Calculated properties

With MACE-MPA-0+D3(BJ) (machine-learned potential), we obtain for Al4GaInAs4P2 (Cm, no. 8) a minimum optical phonon frequency ω_min at the Γ point (imaginary modes negative) of 57.77 cm⁻¹.
Calculations on NiCo4Fe5 (P4/m, no. 83) with MEAM (force field) yield a minimum optical phonon frequency ω_min at the Γ point (imaginary modes negative) of 114.1 cm⁻¹.
Calculations on HgRuBa2O6 (Fm-3m, no. 225) with DFT-PBEsol yield a minimum optical phonon frequency ω_min at the Γ point (imaginary modes negative) of -135.3 cm⁻¹.
Calculations on Pb3HgSe2Te2 (Amm2) with PET-OMat-S (machine-learned potential) yield a minimum optical phonon frequency ω_min at the Γ point (imaginary modes negative) of 25.19 cm⁻¹.
Calculations on SiC (P3m1, no. 156) with DFT-PBEsol yield a minimum optical phonon frequency ω_min at the Γ point (imaginary modes negative) of 163.0 cm⁻¹, a mean electronic dielectric constant ε_∞ of 7.146, a zero-frequency electronic refractive index (directional average) of 2.673 and a double refraction (n_e − n_o) of 0.042. In experiments on SiC (6-layer polytype, P63mc), the size of the birefringence is 0.043 (at 589 nm, Thibault's sodium-light value). In experiments on SiC (phase not stated), the electronic permittivity is 6.7 (approximate) and the refractive index is 2.654.
Calculations on VHfO4 (C2/m, no. 12) with PET-OMat-S (machine-learned potential) yield a minimum optical phonon frequency ω_min at the Γ point (imaginary modes negative) of 83.20 cm⁻¹.
Calculations on Si4CSn3 (R3m, no. 160) with SevenNet-0 (machine-learned potential) yield a minimum optical phonon frequency ω_min at the Γ point (imaginary modes negative) of 41.31 cm⁻¹.
Calculations on cubic Laves phase Pt2Ca (on the lattice of CaRh2) with MACE-MPA-0 (machine-learned potential) yield a minimum optical phonon frequency ω_min at the Γ point (imaginary modes negative) of 73.31 cm⁻¹.
With MACE-MPA-0 (machine-learned potential), we obtain for Ag7Pt3 (Amm2, no. 38) a minimum optical phonon frequency ω_min at the Γ point (imaginary modes negative) of 60.33 cm⁻¹.
With MACE-MPA-0 (machine-learned potential), we obtain for Ti4TaNb3 (P4/mmm, no. 123) (remark: doubtful: it relaxed to a cell whose proportions differ from the given one's by over 8%) a minimum optical phonon frequency ω_min at the Γ point (imaginary modes negative) of 36.63 cm⁻¹.
With rVV10, we obtain for GaHf4V3 (Pmmm, no. 47) (remark: doubtful) a minimum optical phonon frequency ω_min at the Γ point (imaginary modes negative) of 36.17 cm⁻¹.
With r2SCAN+D3(BJ), we obtain for C5H12N2S (P21/c, no. 14) a minimum optical phonon frequency ω_min at the Γ point (imaginary modes negative) of 37.19 cm⁻¹.
With PET-OMat-S (machine-learned potential), we obtain for BiZnPbH (P3m1, no. 156) a minimum optical phonon frequency ω_min at the Γ point (imaginary modes negative) of -119.4 cm⁻¹.
Calculations on Sn4SSe2Te (P4/mmm) with PET-MAD-S 1.6 (machine-learned potential) yield a minimum optical phonon frequency ω_min at the Γ point (imaginary modes negative) of -111.5 cm⁻¹.
With rVV10, we obtain for C4H9Cl2F3O3PTeSb (P21/c, no. 14) a minimum optical phonon frequency ω_min at the Γ point (imaginary modes negative) of 26.46 cm⁻¹.
Calculations on CrW3ZrN5 (R3m, no. 160) with MACE-MPA-0 (machine-learned potential) yield a minimum optical phonon frequency ω_min at the Γ point (imaginary modes negative) of -78.27 cm⁻¹.
With rVV10, we obtain for C2H6N4Se2 (P21/c, no. 14) (at 1.5 GPa) a minimum optical phonon frequency ω_min at the Γ point (imaginary modes negative) of 59.37 cm⁻¹.
With DFT (r2SCAN), we obtain for PbSr3S4 (P4/mmm, no. 123) a minimum optical phonon frequency ω_min at the Γ point (imaginary modes negative) of 20.92 cm⁻¹.
Calculations on Al3Pt4MgCa2 (P-4m2, no. 115) with MACE-MPA-0 (machine-learned potential) yield a minimum optical phonon frequency ω_min at the Γ point (imaginary modes negative) of 44.99 cm⁻¹.
Calculations on C4H5BrN2O (P-1, no. 2) (at 1 GPa) with PET-MAD-S 1.6+D3(BJ) (machine-learned potential) yield a minimum optical phonon frequency ω_min at the Γ point (imaginary modes negative) of 43.31 cm⁻¹.
Calculations on Sb3Ga2N5 (I-4m2) with DFT-PBEsol yield a minimum optical phonon frequency ω_min at the Γ point (imaginary modes negative) of -34.69 cm⁻¹.
With PET-OMat-S (machine-learned potential), we obtain for Ni6Co3Cu5 (Cm, no. 8) a minimum optical phonon frequency ω_min at the Γ point (imaginary modes negative) of 81.81 cm⁻¹.
Calculations on Ti3S5 (C2/c) with MACE-MPA-0 (machine-learned potential) yield a minimum optical phonon frequency ω_min at the Γ point (imaginary modes negative) of 91.81 cm⁻¹.
With PET-MAD-S 1.6 (machine-learned potential), we obtain for Ga2CuSbS2 (I-4m2, no. 119) a minimum optical phonon frequency ω_min at the Γ point (imaginary modes negative) of 66.50 cm⁻¹.